Task: estimate the r2SCAN result for YZn<sub>2</sub>Sn<sub>2</sub> (space group Cmcm, orthorhombic).
Answer: atomic volume 21 Å³ per atom

Task: estimate the r²SCAN+rVV10 result for C12H16CdN2O8 (space group C2/m).
Answer: atomic volume 9 Å³ per atom
When it is measured, the volume is 9.86 Å³/atom (293 K, diffraction).

Q: What does r2SCAN give for InGeNbO<sub>6</sub> (space group P4<sub>2</sub>nm, tetragonal)?
A: The atomic volume is 11 Å³ per atom.

Q: What does r2SCAN give for PdCuAg (space group Cmcm, orthorhombic)?
A: The atomic volume is 15 Å³ per atom.

Task: estimate the r2SCAN result for Y<sub>2</sub>Ru<sub>3</sub> (space group Cmce, orthorhombic).
Answer: atomic volume 20 Å³ per atom

Task: estimate the r2SCAN result for V5Mo4Cr (space group P4/mmm).
Answer: atomic volume 14 Å³ per atom

Task: estimate the r2SCAN result for Rh6In2C (space group P4/mmm).
Answer: atomic volume 14 Å³ per atom

Q: What does r2SCAN give for Sc<sub>4</sub>NiAu<sub>3</sub> (space group P4/mmm, tetragonal)?
A: The atomic volume is 18 Å³ per atom.

Q: What does r2SCAN give for CuZn7 (space group Fm-3m)?
A: The atomic volume is 14 Å³ per atom.

Q: What does r2SCAN give for Ti<sub>8</sub>Sb (space group I4/mmm, tetragonal)?
A: The atomic volume is 18 Å³ per atom.

Q: What does r2SCAN give for BaAuGa (space group P63/mmc)?
A: The atomic volume is 29 Å³ per atom.

Q: What does r²SCAN+rVV10 give for monoclinic AuS<sub>2</sub>Te<sub>3</sub>Y<sub>6</sub> (space group C2/m, #12)?
A: The atomic volume is 26 Å³ per atom.